Calculated properties

r²SCAN run on Cu2MnSiSe4 in Pmn21 finished: average volume per atom = 21.7 A^3/atom
r2SCAN+rVV10 run on HgCaO₂ in R3̄m finished: average volume per atom = 17.0 A^3/atom
PBE run on Li5CuBeO3(O2)4 in Cm finished: formation energy from the elements = -1.12 eV atom⁻¹
PBE run on FeGd₆Sb₂ in P6̄2m finished: density = 8.20 g/cm³, E_compound − E_competing phases = 3 meV per atom, cohesion energy = 4.18 eV atom⁻¹, electronic density of states at the Fermi level N(E_F) = 1.28 per eV per atom
r²SCAN run on hexagonal InFeO₃ finished: average volume per atom = 11.7 A^3/atom [measured: volume 11.67 Å³/atom (296 K, diffraction)]
r²SCAN run on BeNi₄La in P6/mmm finished: calculated bandgap energy = 0.00 eV
r²SCAN run on KTa(PO4)2 in C2/m finished: average volume per atom = 15.4 A^3/atom
r2SCAN+rVV10 run on GaAsO₃ in P6₃22 finished: net magnetic moment μ = 0.00 μB per atom
r²SCAN run on NaB₂F₇ in P1 finished: net magnetic moment μ = 0.00 μB per atom
r²SCAN run on fluorite-type PtSn2 in Fm-3m finished: modulus of elasticity in shear = 28 GPa, elastic modulus = 78 GPa
HSE06 run on YbAlO3 in Pnma finished: formation energy from the elements = -3.29 eV atom⁻¹
r²SCAN run on Co₂Nb₃Si in Fd3̄m (remark: the magnetic order is undecided) finished: maximum local magnetic moment = 1.22 μB, saturation magnetization = 0.32 T, abs(P(E_F)) = 23 %
HSE06 run on NaZrSe2 in R-3m finished: calculated bandgap energy = 0.00 eV
r²SCAN run on PdBe2 in P63/mmc finished: average volume per atom = 10.0 A^3/atom
r2SCAN+U, with Gd³⁺ and U = 5 eV run on Gd3Pd6Si4 in Cmmm, U: 5, valence: 3 finished: r2SCAN+U energy of the highest occupied 4f state = -8.0 eV, r2SCAN+U energy of the lowest unoccupied 4f state = 3.5 eV
r2SCAN+D4 run on Si2H6BrCl in Cm finished: density = 1.75 g/cm³, E_compound − E_competing phases = 1 meV per atom
constrained RPA (on PBEsol's bands without spin) run on TiCsF₄ in P4/mmm finished: U_cRPA (frontier d bands) = 6.7 eV, constrained-RPA Hund's rule coupling in the frontier d manifold = 0.48 eV, U/W (cRPA, frontier d bands) = 4.95, ratio of the intersite electron-transfer energy cost to the hopping-induced orbital broadening = 5.07
GW (G0W0 from r2SCAN) run on CsAsS2 in Cc, start: r²SCAN finished: calculated bandgap energy = 4.25 eV
r²SCAN run on BeLuYbSi₂ in Cmmm finished: modulus of elasticity in shear = 60.1 GPa, elastic modulus = 145 GPa
PBE run on AgAuF4 in I4/mcm finished: net magnetic moment μ = 0.00 μB per atom
r²SCAN run on ordered RhPt₂Ge₀.₅Si₀.₅ in Cm, no spin finished: density = 15.50 g/cm³, cohesion energy = 5.72 eV atom⁻¹, electronic density of states at the Fermi level N(E_F) = 0.79 per eV per atom
r2SCAN+U run on FeNi₃K₄O₈ in P2 finished: formation energy from the elements = -1.29 eV atom⁻¹
HSE06 run on CaCs₂H₄ in I4/mmm finished: calculated direct band gap = 4.09 eV
r2SCAN+rVV10 run on MnLiSb in F4̄3m finished: formation energy from the elements = -0.32 eV atom⁻¹
HSE06 run on MnRa₂O₄ in Fmm2 finished: formation energy from the elements = -2.20 eV atom⁻¹
r²SCAN run on SnLi₃P₂ in P3̄m1 finished: calculated bandgap energy = 0.00 eV
PBEsol run on ZrNbCo2Sn2 in P-4m2 finished: average volume per atom = 17.9 A^3/atom
HSE06 run on Cu₂MgSrP₂ in P6₃/mmc finished: average volume per atom = 17.9 A^3/atom
r2SCAN+D4 run on C4N4Se in C2/c finished: average volume per atom = 16.8 A^3/atom
r2SCAN+D4 run on N₃S₄Cl in P2₁/m finished: density = 2.07 g/cm³, E_compound − E_competing phases = 412 meV per atom
r2SCAN+rVV10 run on BeCN₂ in Cmc2₁ finished: average volume per atom = 10.8 A^3/atom
r²SCAN run on Zn₂Ir₄CaGe₂ in I4mm finished: density = 12.57 g/cm³, E_compound − E_competing phases = 114 meV per atom, cohesion energy = 4.99 eV atom⁻¹, electronic density of states at the Fermi level N(E_F) = 0.45 per eV per atom